With GLLB-SC, we obtain for Tl3NbSe4 (I-43m) a theoretical band gap Eg of 3.4 eV.
Calculations on ordered NbAs0.5P0.5 (Imm2, orthorhombic) (under biaxial strain of +1.6% in the (001) plane, other dimensions fixed) with TPSS yield a theoretical band gap Eg of 0.0 eV.
With PBE+D2, we obtain for ordered MoSSe0.5Te0.5 (P3m1, trigonal) a theoretical band gap Eg of 0.2 eV.
With PW91, we obtain for ordered Nb0.5Ta0.5SeTe (P-6m2, hexagonal) (at 3 gigapascals) a theoretical band gap Eg of 0.0 eV.
Calculations on In2GeHfO7 (Cm, monoclinic) with DFT (PBEsol) yield a theoretical band gap Eg of 2.5 eV.
Calculations on 6H-ZnS with DFT (PBE) yield a theoretical band gap Eg of 2.0 eV. When it is measured, the band gap is 3.84 eV (6H).
Calculations on ordered Cd0.5Zn0.5Se (R3m, rhombohedral) (+3% (0001) biaxial strain) with HSE06@PBE yield a theoretical band gap Eg of 1.5 eV. Experimentally, unstrained Cd0.5Zn0.5Se (alloy, F-43m) has a band gap of 2.1 eV (experimental value quoted from Adachi's 2009 compilation).
With DFT (PBE), we obtain for In2GaNSb2 (P3m1, trigonal) a theoretical band gap Eg of 0.0 eV.
Calculations on CaCd2 (I4/mmm, tetragonal) with DFT (PBEsol) yield a theoretical band gap Eg of 0.0 eV.
With rSCAN, we obtain for Ca3TiCAs2 (P-6m2, hexagonal) a theoretical band gap Eg of 0.0 eV.
Calculations on AgTaO3 (P4/mbm) with HSE06@PBE yield a theoretical band gap Eg of 3.6 eV.
With LAK, we obtain for Co6ZrSiGe5 (P6mm) (+3% biaxial strain in the (0001) plane) a theoretical band gap Eg of 0.0 eV.
With DFT (PBEsol), we obtain for Ti2Al3 (R-3m, rhombohedral) (in the Co2Al3 lattice) a theoretical band gap Eg of 0.0 eV.
With TPSS, we obtain for 6H-GeC (starting from P63mc structure 2) a theoretical band gap Eg of 2.0 eV.
With DFT (PBE), we obtain for Ba3WS6 (Fm-3m) (at 1.5 GPa) (remark: doubtful: the gap is so narrow that the bands may be crossed or inverted) a theoretical band gap Eg of 0.1 eV.
Calculations on SrCdO2 (P4/mmm) (on the lattice of CaCdO2) with DFT (r2SCAN) yield a theoretical band gap Eg of 0.9 eV.
With DFT (PBE), we obtain for MgAu2Al (P6_3/mmc, hexagonal) (uniaxial strain ∥ [0001]: -3%, transverse dimensions constant) a theoretical band gap Eg of 0.0 eV.
With SCAN, we obtain for thiospinel NiCo2S4 (uniaxial strain ε = +3% along [001]) a theoretical band gap Eg of 0.0 eV. When unstrained NiCo2S4 (spinel, Fd-3m) is measured, the band gap is 0 eV (metallic, no gap).
Calculations on RbKSn2O3 (R-3m, rhombohedral) (under biaxial strain of +1% in the (0001) plane, other dimensions fixed) with HSE06@PBE yield a theoretical band gap Eg of 1.7 eV.
With HSE06@PBE, we obtain for NaNbO3 (R3m, rhombohedral) a theoretical band gap Eg of 4.3 eV. In the lab, NaNbO3 (Pbcm) shows a band gap of 3.4 eV (photoconductivity).
With DFT (LDA), we obtain for InBiNF (P3m1, trigonal) a theoretical band gap Eg of 0.0 eV.
Calculations on NbIrCo2 (P4/mmm) with DFT (PBEsol) yield a theoretical band gap Eg of 0.0 eV.
Calculations on Ru11Rh (Pmm2, orthorhombic) with LAK yield a theoretical band gap Eg of 0.0 eV.
Calculations on a two-dimensional structure of MoTe2 (εyy = +4.5%, other strain components zero, y in-plane and ⊥ shortest lattice vector) with DFT (LDA) yield a theoretical band gap Eg of 1.0 eV.